Calculated properties

According to r2SCAN meta-GGA, the (101̄3) surface of YZnGe (space group P6₃/mmc, hexagonal) has a surface formation energy of 1.31 J/m². According to r2SCAN meta-GGA, stannite CuZn2InS4 (space group I-42m) has a B_0 of 76 GPa. At the r2SCAN meta-GGA level, the (111̄) surface of monoclinic silver(II) oxide shows a surface formation energy of 0.87 J/m². At the r2SCAN meta-GGA level, the (303̄1) surface of Mn₃Pt (space group P6₃/mmc, hexagonal) shows a work function Φ of 4.31 eV. At the r2SCAN meta-GGA level, the (210) surface of B27 titanium monosilicide shows a surface formation energy of 1.59 J/m². At the r2SCAN meta-GGA level, Cu₃Sn (space group P6₃/mmc, hexagonal) shows a magnetic moment of 0.00 μ_B/atom. According to r2SCAN meta-GGA, MgTi₄Fe₃Co₂ (space group R3̄m, rhombohedral) (no spin) has a shear modulus of 105 GPa and an elastic modulus of 264 GPa. According to HSE06 hybrid DFT, Ba₃Sb₂O₆ (space group P1̄, triclinic) has a theoretical minimum vertical gap between the valence and conduction bands of 3.81 eV. At the r2SCAN meta-GGA level, ordered Hf₀.₅Zr₀.₅O₂ (space group P2₁, monoclinic) shows a shear modulus of 112 GPa and an elastic modulus of 287 GPa. At the PBEsol+DMFT at 600 K with a fixed double counting level, CrFeP (space group Pnma) shows a magnetic-ion contribution to the states at the poorer edge of the DMFT gap (0 if there is no gap or a wide band sets it) of 0.00 %. At the r2SCAN meta-GGA level, the (100) surface of Zr₂S (space group Pnnm, orthorhombic) shows a surface formation energy of 1.28 J/m². According to diffusion Monte Carlo on cohesion (with LDA's fixed nodes), Li4SrP2 (space group R-3m) has an E_coh (DMC) of 3.07 eV per atom. According to r2SCAN+U+rVV10, farringtonite-type Co3(PO4)2 (space group P21/c) has a cell volume per atom of 12.1 Å³/atom. Experiment gives Co3(PO4)2 (P21/c) a volume of 11.17 Å³/atom (diffraction). At the r2SCAN meta-GGA level, the (211) surface of CuAl2-type Ta₂Ni (no spin) shows a work function Φ of 4.45 eV. According to r2SCAN+rVV10, Ag₂CdSiSe₄ (space group I4̄2m, tetragonal) has a magnetic moment of 0.00 μ_B/atom. At the r2SCAN+rVV10 level, the (110) surface of Cs₂TlAgF₆ (space group Fm3̄m, cubic) shows a surface formation energy of 0.45 J/m².